DFT results

* hexagonal strontium platinum silicide (SrPt₃Si₂) (space group P6₃/mmc, No. 194), (101̄0) slab, d_slab = 3.6 Å: r2SCAN mean NN distance 2.472 Å, film thickness t from the outermost nuclear positions 2.477 Å, closest atom–atom distance 2.332 Å
* MgPt2Ga (space group P63/mmc), neutral Pt vacancy, 32-atom cell: r2SCAN average outward relaxation of the first-neighbor shell around the defect -0.014 Å, maximum host-atom displacement 0.177 Å
* La5As4Sb (space group Immm): r2SCAN cell length a 4.428 Å, b 6.286 Å, lattice constant c 22.20 Å
* Sc2As (space group P4/nmm): MACE-MPA-0 (machine-learned potential) ΔHf -0.96 eV atom⁻¹
* (010)-oriented orthorhombic intermetallic TaCo surface (space group Cmcm, No. 63), d_slab = 8.3 Å: r2SCAN density of states within about 0.2 eV of the Fermi energy 1.031 states/eV per atom
* monoclinic Ag1 C1 N1 O1 (space group P2₁/m, No. 11), Sb substitutional on O, 1-in-8 replacement: LDA (remark: doubtful: differences from other cells or methods may come from unequal k-meshes, smearings or other settings) maximum atom-resolved spin moment 0.419 μB
* cubic H1 Mg2 N1 (space group Fd3̄m, No. 227): r2SCAN ΔHf -0.66 eV atom⁻¹
* In2Ga3P4As (space group Cm): HISS+SOC computed band gap 2.01 eV
* trigonal barium hafnium iron oxide (Ba₃HfFe₂O₉) (space group P3̄m1, No. 164), neutral vacancy on the Ba sublattice (site 1 of 2), calculated in a cell of 30 atoms: r2SCAN average outward relaxation of the first-neighbor shell around the defect 0.014 Å, maximum host-atom displacement 0.132 Å
* orthorhombic MgGeN₂ (space group Pna2₁, No. 33), Ga substitutional on Mg, 1-in-8 replacement: HSE06 computed largest Eg near the Fermi energy 3.634 eV, computed energy separation between the highest filled and lowest empty states 0.000 eV [experimental value: MgGeN2 (Pna21): band gap 4.28 eV (film, optical transmittance)]
* orthorhombic iron nitride (Fe₃N₂) (space group Pnma, No. 62): r2SCAN net magnetization 1.67 μB per atom
* tetragonal intermetallic TaRhNiZn (space group I4̄m2, No. 119), Ti substitutional on Ta, 1-in-8 replacement: SOGGA (remark: doubtful: it includes the strain energy of another functional's geometry) substitution energy E_sub -0.81 eV
* orthorhombic intermetallic PtAgCuAl₃ (space group Pmm2, No. 25), neutral antisite Al on the Cu sublattice, 24-atom host supercell, chemical potentials taken from the elemental phases: r2SCAN E_f 0.30 eV
* (100)-oriented tetragonal intermetallic TaRuCu₂ surface (space group I4/mmm, No. 139), d_slab = 7.3 Å: r2SCAN+SOC density of states within about 0.2 eV of the Fermi energy 0.574 states/eV per atom
* Ti8Ta (space group I4/mmm), (110) surface, 6.1 Å film: r2SCAN+D3(BJ)-ATM density of states within about 0.2 eV of the Fermi energy 1.956 states/eV per atom
* tetragonal nickel boride (Ni₂B) (space group I4/mcm, No. 140), Sb substitutional on Ni, 1-in-16 replacement: r2SCAN substitution energy E_sub 2.73 eV
* (110)-oriented monoclinic ordered SnSe₀.₂₅Te₀.₇₅ surface (space group P2/c, No. 13), d_slab = 11.1 Å: r2SCAN ionisation energy 4.16 eV
* CaCu6Al6 (space group C2/m), neutral Al vacancy (site 2 of 3), 26-atom cell, from the pure elements: r2SCAN+D3(BJ)-ATM E_f 2.04 eV
* rhombohedral Cr1 K1 Se1 Te1 (space group R3m, No. 160), neutral vacancy on the Te sublattice, calculated in a cell of 28 atoms: LDA net magnetic moment of the simulation cell (spin only) 23 μB, maximum atom-resolved spin moment 3.874 μB
* monoclinic intermetallic Sr₉YAg₄Zn₂ (space group Cm, No. 8), two widely spaced dopants: PET-MAD-S 1.6 (machine-learned potential) pair interaction energy E_int (negative values indicate attraction) -0.016 eV
* YbMgGe (space group Pnma), (100) surface, 10.8 Å film: r2SCAN (remark: 4f levels left out) CBM depth below vacuum 1.99 eV
* (001)-oriented cubic Ge1 Nb4 Se8 surface (space group F4̄3m, No. 216), d_slab = 10.4 Å: vdW-DF-C09 (remark: doubtful: it includes the strain energy of another functional's geometry) surface formation energy 0.60 J/m2
* cubic chromium arsenide (Cr₃As) (space group Pm3̄n, No. 223), neutral vacancy on the Cr sublattice, calculated in a cell of 32 atoms: r2SCAN (remark: doubtful) density of states within about 0.4 eV of the Fermi energy 0.732 states/eV per atom, spin polarization P close to the Fermi level 2.92 %, net magnetic moment of the simulation cell (spin only) 0.908 μB, maximum atom-resolved spin moment 2.277 μB
* rhombohedral magnesium manganese tin oxide (MgMn₂SnO₆) (space group R3, No. 146): PBEsol+U maximum atom-resolved spin moment 4.428 μB
* tetragonal beryllium gallium aluminum selenide (BeGaAlSe₄) (space group I4̄, No. 82): LDA computed largest Eg near the Fermi energy 1.622 eV, computed energy separation between the highest filled and lowest empty states 1.622 eV
* cubic Br3 Sb1 Sr3 (space group Pm3̄m, No. 221), Sn substitutional on Sb, 1-in-4 replacement: LAK net magnetic moment of the simulation cell (spin only) 1 μB, maximum atom-resolved spin moment 0.252 μB
* tetragonal intermetallic Ta₂RuPt (space group I4/mmm, No. 139), Co substitutional on Ru, 1-in-8 replacement: r2SCAN cell length a 4.052 Å, lattice constant c 7.710 Å, average distance from the dopant site to its 12 nearest neighbors 2.794 Å, volume change per atom -0.654 %
* tetragonal Ge3 Mo1 Si3 W2 (space group I4mm, No. 107): PET-OMAD-S (machine-learned potential) Voigt–Reuss–Hill shear modulus 148.2 GPa, E_VRH 354.2 GPa, Poisson's ratio from the Hill-averaged bulk and shear moduli 0.196, speed of sound (longitudinal, polycrystalline) 6.251 km/s, shear sound speed (polycrystalline) 3.846 km/s, elastic-constant Debye temperature TD 522.9 K
* monoclinic intermetallic Ba₄Co₃NiGa₈ (space group Cm, No. 8): HSE06 computed band gap 0.00 eV
* silver zinc gallium sulfide (AgZn₂GaS₄), (100)-oriented film, approximately 11 Å in thickness, {110}-oriented in the parent tetragonal frame, tellurium in place of the outermost sulfur: HISS+SOC computed band gap 2.20 eV
* TaTi2Mo5 (space group P42/mmc): MACE-MPA-0 (machine-learned potential) mean atomic volume 16.1 Å^3/atom
* MAX-phase V₂GaC, Ta substitutional on vanadium, dopant: Ta, 25%: vdW-DF-cx density of states within about 0.4 eV of the Fermi energy 0.540 states/eV per atom